hexagonal molybdenum ditelluride by vdW-DF-cx → calculated band gap 0.63 eV [measured: band gap = 1.0 eV (2H)]
Cd2MnS3 [P63mc, no. 186], +3% biaxial strain in the (11-20) plane by PBE0 (remark: not the ground state) → net magnetic moment μ 0.83 Bohr magnetons per atom
SnHgSe2 [Pmmn, no. 59] by optPBE-vdW → DOS within ~0.2 eV of EF 0.064 states/eV per atom
zirconium(IV) sulfide [R-3m, no. 166] by HSE06+D3(BJ) → calculated smallest valence-to-conduction band gap at the same k-point 2.293 eV
Ga2AlP2As [I-4m2, no. 119] by BLYP → directionally averaged hole effective mass (harmonic mean) 0.221 m_e
Sr5MgS6 [C2/m, no. 12] by HSE06+BSE → refractive index at 589 nm including excitonic effects 2.373
Pd2PtAg [P4/mmm, no. 123] by N12 → θD from the mean sound velocity 266.9 K
ordered Ta0.5Nb0.5RhPtZn [C222, no. 21] by AM05 → volume 14.6 Å³ per atom
ordered InP0.75Sb0.25 [I-42m, no. 121] by HISS → calculated band gap 1.21 eV
ordered Mg0.2Cd0.4Zn0.4O [Imm2, no. 44] by PET-OMat-S (machine-learned potential) → volume 14.1 Å³ per atom
ordered RbMg0.5Zn0.5F3 [Fm-3m, no. 225] by LDA → me* 0.47 m_e
Ca3Tl3SeS2Cl3 [Cm] by HSE06 → calculated band gap 3.24 eV